First-principles data

C26H26F2O2Ti (C2)
functional: r2SCAN+rVV10 shifted to the HSE06 gap
refractive index extrapolated to infinite wavelength: 1.77
high-frequency dielectric constant: 3.12
optical constant n at 589 nm: 1.81
long-wavelength Δn: 0.134
birefringence Δn at 589 nm: 0.152
Abbe value: 26

vanadium pentoxide (V2O5) (Pnma)
functional: r2SCAN+rVV10 shifted to the HSE06 gap
refractive index extrapolated to infinite wavelength: 2.06
high-frequency dielectric constant: 4.26
optical constant n at 589 nm: 2.14
long-wavelength Δn: 0.043
birefringence Δn at 589 nm: 0.032
Abbe value: 19
experimental value: V2O5 (Pmmn): refractive index 2.42, electronic permittivity 4

VAg2TlCl6 (P1)
functional: r2SCAN+U+rVV10 shifted to the HSE06 gap
refractive index extrapolated to infinite wavelength: 2.02
high-frequency dielectric constant: 4.10
optical constant n at 589 nm: 2.15
long-wavelength Δn: 0.047
birefringence Δn at 589 nm: 0.109
E_onset (direct absorption, α = 1/μm): 2.34 eV

Mn3Cr4CmO12 (Im-3)
functional: r2SCAN+U shifted to the HSE06 gap
refractive index extrapolated to infinite wavelength: 2.30
high-frequency dielectric constant: 5.29
optical constant n at 589 nm: 2.39
Abbe value: 18
E_onset (direct absorption, α = 1/μm): 3.31 eV
calculated excess of the optical onset over the energy gap: 0.17 eV

ZnMg15O16 (P4/mmm)
functional: r2SCAN shifted to the HSE06 gap
refractive index extrapolated to infinite wavelength: 1.70
high-frequency dielectric constant: 2.89
optical constant n at 589 nm: 1.72
long-wavelength Δn: 0.000
birefringence Δn at 589 nm: 0.000
Abbe value: 66

Rb2Hg2PdBr8 (C2/m)
functional: r2SCAN+rVV10 shifted to the HSE06 gap
refractive index extrapolated to infinite wavelength: 2.00
high-frequency dielectric constant: 3.98
optical constant n at 589 nm: 2.08
long-wavelength Δn: 0.289
birefringence Δn at 589 nm: 0.338
Abbe value: 14

Nd4B4O11F2 (C2/c)
functional: r2SCAN shifted to the HSE06 gap
refractive index extrapolated to infinite wavelength: 1.84
high-frequency dielectric constant: 3.38
optical constant n at 589 nm: 1.86
long-wavelength Δn: 0.035
birefringence Δn at 589 nm: 0.036
Abbe value: 61

FrYTe2 (R-3m)
functional: r2SCAN shifted to the HSE06 gap + SOC
refractive index extrapolated to infinite wavelength: 2.49
high-frequency dielectric constant: 6.22
optical constant n at 589 nm: 2.85
long-wavelength Δn: 0.069
birefringence Δn at 589 nm: 0.115
E_onset (direct absorption, α = 1/μm): 2.39 eV

phenacite-type germanium nitride
functional: r2SCAN shifted to the HSE06 gap
refractive index extrapolated to infinite wavelength: 2.09
high-frequency dielectric constant: 4.35
optical constant n at 589 nm: 2.13
long-wavelength Δn: 0.026
birefringence Δn at 589 nm: 0.026
Abbe value: 35
experimental value: Ge3N4 (Fd-3m): refractive index 2.4 (Brillouin scattering combined with laser ultrasonics)

MnH10As4O16 (P-1)
functional: r2SCAN+U+rVV10 shifted to the HSE06 gap
refractive index extrapolated to infinite wavelength: 1.64
high-frequency dielectric constant: 2.69
optical constant n at 589 nm: 1.66
long-wavelength Δn: 0.076
birefringence Δn at 589 nm: 0.079
Abbe value: 52

Sn3P4O14 (P21/c)
functional: r2SCAN shifted to the HSE06 gap
refractive index extrapolated to infinite wavelength: 1.73
high-frequency dielectric constant: 3.00
optical constant n at 589 nm: 1.76
long-wavelength Δn: 0.012
birefringence Δn at 589 nm: 0.012
Abbe value: 35

BiMgF6 (P-31c)
functional: r2SCAN shifted to the HSE06 gap
refractive index extrapolated to infinite wavelength: 1.86
high-frequency dielectric constant: 3.46
optical constant n at 589 nm: 1.23
long-wavelength Δn: 0.168
birefringence Δn at 589 nm: 0.453
E_onset (direct absorption, α = 1/μm): 1.58 eV

Zn2CaNa2S4 (C2/m)
functional: r2SCAN shifted to the HSE06 gap
refractive index extrapolated to infinite wavelength: 2.09
high-frequency dielectric constant: 4.35
optical constant n at 589 nm: 2.17
long-wavelength Δn: 0.065
birefringence Δn at 589 nm: 0.075
Abbe value: 19

ScZnCsTe3 (Cmcm)
functional: r2SCAN+rVV10 shifted to the HSE06 gap
refractive index extrapolated to infinite wavelength: 2.66
high-frequency dielectric constant: 7.05
optical constant n at 589 nm: 3.10
long-wavelength Δn: 0.261
birefringence Δn at 589 nm: 0.569
E_onset (direct absorption, α = 1/μm): 1.82 eV

CsRb5ZnFeO5 (Cm)
functional: r2SCAN+U shifted to the HSE06 gap
refractive index extrapolated to infinite wavelength: 1.80
high-frequency dielectric constant: 3.23
optical constant n at 589 nm: 1.87
long-wavelength Δn: 0.033
birefringence Δn at 589 nm: 0.049
E_onset (direct absorption, α = 1/μm): 2.63 eV

Ca6Si2O (P21/c)
functional: r2SCAN shifted to the HSE06 gap
refractive index extrapolated to infinite wavelength: 3.45
high-frequency dielectric constant: 11.9
optical constant n at 589 nm: 3.74
long-wavelength Δn: 0.092
birefringence Δn at 589 nm: 0.113
E_onset (direct absorption, α = 1/μm): 1.22 eV